trigonal MgCd2Zn3S6 (space group No. 156)
functional: GGA-PBEsol
static relative permittivity: 9.0

cubic Ba2SrSeO6 (space group No. 225)
functional: GGA-PBEsol
static relative permittivity: 19.2

wurtzite magnesium telluride (space group No. 186), -3% uniaxial deformation along [11-20], cell otherwise fixed
functional: GGA-PBEsol
static relative permittivity: 7.8
experimental value: unstrained MgTe (β, wurtzite, P63mc): static permittivity = 6.1

orthorhombic ordered Cs0.25K0.25Rb0.5BrF (space group No. 38)
functional: r²SCAN
static relative permittivity: 11.3

Zr4Rh4BiSb3 (space group P-43m)
functional: r²SCAN
remark: doubtful
static relative permittivity: 22.3

monoclinic Lu2Sc2N2O3 (space group No. 8)
functional: GGA-PBEsol
static relative permittivity: 21.2

rhombohedral KScTe2 (space group No. 160)
functional: GGA-PBEsol
remark: doubtful
static relative permittivity: 16.6

rhombohedral NaAgC2N2 (space group No. 166)
functional: GGA-PBEsol
static relative permittivity: 5.1

RbHS (space group P21/m), +1.5% biaxial strain in the (010) plane, other dimensions held
functional: r2SCAN+D3(BJ)-ATM
static relative permittivity: 5.9

Ba3Sr5Si16 (space group Pm)
functional: GGA-PBEsol
remark: doubtful
static relative permittivity: 22.5

tetragonal Cd2SiS4 (space group No. 121)
functional: r2SCAN+D3(BJ)-ATM
static relative permittivity: 8.5

orthorhombic ordered BaSe0.25Te0.75 (space group No. 47), P = 4.5 GPa
functional: GGA-PBEsol
remark: doubtful
static relative permittivity: 12.5

Ra3Sr3Se2O4 (space group P-1)
functional: GGA-PBEsol
static relative permittivity: 17.7

BaMg3Te4 (space group P63/mmc)
functional: GGA-PBEsol
static relative permittivity: 21.3

CO2 (space group C2), -2% biaxial strain in the (001) plane
functional: r²SCAN
static relative permittivity: 5.2
experimental value: unstrained CO2 (Pa-3): static permittivity = 2.12 (polycrystal, 96% dense, time-domain reflectometry)

SrV2O6 (space group C2/m), at 4 GPa
functional: GGA-PBEsol
static relative permittivity: 24.2

Sr2NF (space group R-3m)
functional: LDA
static relative permittivity: 23.3

SrBaNBr (space group R-3m)
functional: GGA-PBEsol
static relative permittivity: 22.1

monoclinic magnesium metagermanate (space group No. 12)
functional: GGA-PBEsol
static relative permittivity: 8.6
experimental value: MgGeO3 (Pbca): static permittivity = 6.8 (polycrystal, microwave dielectric measurement)

InAlP2 (space group R3m)
functional: GGA-PBEsol
static relative permittivity: 12.0

GeC (space group P42/mnm)
functional: BLYP
static relative permittivity: 11.1

cubic calcium peroxide (space group No. 205)
functional: r²SCAN
static relative permittivity: 9.5

tetragonal AgPN2 (space group No. 122)
functional: GGA-PBEsol
static relative permittivity: 11.7

tetragonal Cs4TlBr5 (space group No. 79), +0.5% equibiaxial strain in (001)
functional: GGA-PBEsol
static relative permittivity: 8.6